Mg1 Ru2 Sc1 Zr2 (P4mm, no. 99) by PET-OMAD-S (machine-learned potential) => volume per atom 18.5 Å^3/atom
Ir8 Re1 (I4/mmm, no. 139) by PET-OMat-S (machine-learned potential) => volume per atom 14.6 Å^3/atom
Pb5Hf3Ti2O15 (R3m) by DFT (PBEsol) => volume per atom 13.4 Å^3/atom
Co1 Nb1 Se2 (P-4m2, no. 115), +3.6% biaxial strain in the (001) plane by rVV10 => volume per atom 22.4 Å^3/atom
Ge1 N2 Sc3 (P63/mmc, no. 194), at 3 GPa by DFT (PBEsol) => volume per atom 13.5 Å^3/atom
C8H7BrO2Ru (P-1), at 4 GPa by vdW-DF2 => volume per atom 10.4 Å^3/atom; vs experimental value: C8H7BrO2Ru (P-1) at ambient pressure: volume = 12.71 Å³/atom (298 K, diffraction)
Ag1 H6 Sb1 (P4/mmm, no. 123), P4/mmm order with 67% unlike pairs by DFT (PBEsol) => volume per atom 12.9 Å^3/atom
hexagonal W2N3 by r²SCAN+D3(BJ) => volume per atom 11.1 Å^3/atom
Cu1 Pd2 W1 (Fmmm, no. 69) by DFT (r2SCAN) => volume per atom 14.1 Å^3/atom
Sc1 Si2 Ti3 (Fmm2, no. 42) by DFT (PBEsol) => volume per atom 16.1 Å^3/atom
In2GaP3 (Immm) by PET-OMat-S (machine-learned potential) => volume per atom 19.8 Å^3/atom
Cl1 N3 O3 Ru1 (P63mc, no. 186) by rVV10 => volume per atom 17.4 Å^3/atom
B2 Ce1 Co3 (P6/mmm, no. 191) by SOGGA => volume per atom 10.6 Å^3/atom; vs experimental value: volume = 11.23 Å³/atom (diffraction)
Ge1 Si5 (C222, no. 21), +1.5% biaxial strain in the (001) plane by SG4 => volume per atom 20.6 Å^3/atom
C7H3F2Sb (P21/m, no. 11) by SevenNet-l3i5+D3(BJ) (machine-learned potential) => volume per atom 12.3 Å^3/atom
F6 Mg1 V1 (I4/mmm, no. 139) by DFT (r2SCAN) => volume per atom 13.8 Å^3/atom
As1 Hf4 Rh4 Sb3 (P-43m, no. 215) by SevenNet-l3i5 (machine-learned potential) => volume per atom 20.5 Å^3/atom
Be1 Pb3 S4 (R-3m, no. 166) by PET-OMAD-S (machine-learned potential) => volume per atom 21.7 Å^3/atom
O3 Pd1 Sr1 (P63/mmc, no. 194) by DFT (PBEsol) => volume per atom 13.4 Å^3/atom
Hf1 S2 (P-6m2, no. 187) by PET-OMAD-S+D3(BJ) (machine-learned potential) => volume per atom 20.6 Å^3/atom
Ni1 Pb2 Sr1 (Cmcm, no. 63), at 1.5 GPa by DFT (r2SCAN) => volume per atom 26.0 Å^3/atom
CH5NSe2 (Pc), at 4 GPa by HSE06+D3 => volume per atom 11.9 Å^3/atom
Pt2Mo-type VNi2 by DFT (r2SCAN) => volume per atom 11.1 Å^3/atom; vs experimental value: volume = 11.57 Å³/atom (diffraction)
B4 Nb3 (Immm, no. 71), +1% biaxial strain in the (100) plane by DFT (PBEsol) => volume per atom 10.4 Å^3/atom; vs experimental value: unstrained B4 Nb3 (Immm): volume = 10.97 Å³/atom (diffraction)
Al2 Co1 Si2 (C2/m, no. 12) by DFT (PBEsol) => volume per atom 14.0 Å^3/atom
C2 Hf4 In1 Sb1 (P-6m2, no. 187) by MACE-MPA-0 (machine-learned potential) => volume per atom 17.6 Å^3/atom
Co4 Ga1 Mn3 (P4/mmm, no. 123) by DFT (r2SCAN) => volume per atom 11.5 Å^3/atom
La1 Ru1 Si1 Sn1 (P21/m, no. 11) by DFT (PBEsol) => volume per atom 21.2 Å^3/atom
Ag7 Co5 Cu2 (P4/mmm, no. 123) by DFT (PBEsol) => volume per atom 13.8 Å^3/atom
Ga2Al4Sb3As3 (P3m1) by MACE-MPA-0 (machine-learned potential) => volume per atom 26.4 Å^3/atom
Ag2S3 (R-3m) by optPBE-vdW => volume per atom 18.6 Å^3/atom
Co3 Ga6 Ni2 Rh1 (I4/mmm, no. 139), -3% biaxial strain in the (110) plane by SevenNet-0 (machine-learned potential) => volume per atom 12.4 Å^3/atom